DFT results

Task: estimate the DFT-PBE result for a sheet of Al1 Ga3 N4.
Answer: highest zone-centre vibration of the computed cell 837.9 cm⁻¹

Q: What does rigid-ion Morse (force field) give for Ca2 O6 Ti1 Zr1 (space group C2/m)?
A: The bulk modulus is 184 GPa.

Task: estimate the HSE06@PBE result for a sheet of P2 Pt1 Se6 Sn1 (space group C2) (2 layers).
Answer: electron affinity 4.4 eV

Q: What does revPBE give for Nb1 P1 (110) (space group I41md) (5.9 Å film) (remark: doubtful: it includes the strain energy of another functional's geometry)?
A: The surface energy is 2.0 J/m2.

Task: estimate the DFT (LDA) result for SiSn (space group P-6m2).
Answer: volume 26 Å³/atom

Task: estimate the DFT-PBE result for Al2 N1 P1 (100) (space group P-4m2) (8.9 Å film).
Answer: surface energy 0.9 J/m2

Task: estimate the DFT-PBE result for a neutral Zn vacancy in Zn2SSe (space group C222) (under +0.75% of biaxial strain in the (110) plane ({100} on the underlying cubic axes), 32-atom cell, from the pure elements).
Answer: formation energy 3.5 eV

Q: What does DFT-PBEsol give for CdHgSTe (space group P3m1) (remark: without LO-TO splitting)?
A: The highest zone-center phonon frequency is 257 cm-1.

Task: estimate the DFT-PBE result for Ir1 Mn3 (space group P63/mmc).
Answer: formation energy -0.2 eV/atom

Q: What does DFT-PBE give for beta-Zr (space group Im-3m)?
A: The density of states within about 0.4 eV of the Fermi level is 1.890 states/eV per atom, the Drude plasma energy (mean over directions) is 6.382 eV and the resistivity times mean free path, ρλ (mean over directions) is 5.655 10⁻¹⁶ Ω m².

Q: What does r²SCAN+D4 give for a sheet of Ga1 S1 (space group R-3m) (1 layer)?
A: The ionization energy is 6.5 eV.
Experiment gives Ga1 S1 (P63/mmc) an ionisation energy of 6.5 eV (ultraviolet photoemission in ultrahigh vacuum).

Task: estimate the DFT-PBE result for Al1 Ga5 P5 Sb1 (space group Cm).
Answer: mean distance from Sb to its 4 nearest neighbours 2.578 Å and mean distance from P to its 4 nearest neighbours 2.409 Å

Q: What does PBE0 give for geikielite (MgTiO3)?
A: The calculated band gap is 6.1 eV.
In experiments on it, the band gap is 3.7 eV (geikielite).

Q: What does DFT-PBE give for Se1 Te1 (100) (space group C2) (22.3 Å film)?
A: The surface energy is 0.4 J/m2.

Task: estimate the optB88-vdW result for B substituting for N (B_{N}) (site 1 of 3) in Mo1 N5 W4 (space group P-6m2) (1 in 20) (remark: doubtful: the cells may differ in a second way, such as a distortion that only some of them made, so their differences needn't come from the stated change).
Answer: density of states within about 0.4 eV of the Fermi level 0.496 states/eV per atom

Q: What does DFT-r2SCAN give for the (110) surface plane of cubic diamond (C) (7.5 Å film, hydrogen-capped)?
A: The electron affinity is 0.6 eV.

Q: What does DFT-PBEsol give for Al4As3P (space group P-43m)?
A: The birefringence (extraordinary less ordinary index) is 0.000.

Q: What does rev-vdW-DF2 give for S substituting for Br in MnNbBr6 (space group P-31m) (5.56% S)?
A: The lattice constant a is 6.550 Å, the lattice constant c is 6.129 Å, the mean distance from the doped site to its 2 nearest neighbours is 2.328 Å and the change in volume per atom is -0.585 %.

Q: What does RPBE give for Au1 Cu3 Sn4 (010) (space group C2/m) (6.3 Å film)?
A: The density of states within about 0.2 eV of the Fermi level is 0.477 states/eV per atom.

Q: What does MACE-MPA-0 (machine-learned potential) give for a neutral missing O atom (v_{O}) (next to 1 Nb) in Nb1 O5 P1 (space group P4/nmm) (28-atom cell, from the pure elements)?
A: The formation energy is 4.8 eV.

Q: What does DFT-PBEsol give for PtSeTe (space group P3m1)?
A: The density of states within about 0.2 eV of the Fermi level is 0.335 states/eV per atom.

Q: What does DFT-HSE06 give for Ag1 Nb1 O3 (space group R-3)?
A: The calculated band gap is 3.8 eV.
As measured, Ag1 Nb1 O3 (Pbcm) has a band gap of 2.8 eV (polycrystal, UV-vis absorption).

Q: What does DFT-r2SCAN give for As1 Ga2 In2 Sb3 (space group R3m)?
A: The lattice constant a is 4.411 Å and the lattice constant c is 43.42 Å.

Task: estimate the SevenNet-0 (machine-learned potential) result for C1 Ge1 Si2 (11-20) (space group P3m1) (3.4 Å film).
Answer: surface energy 0.7 J/m2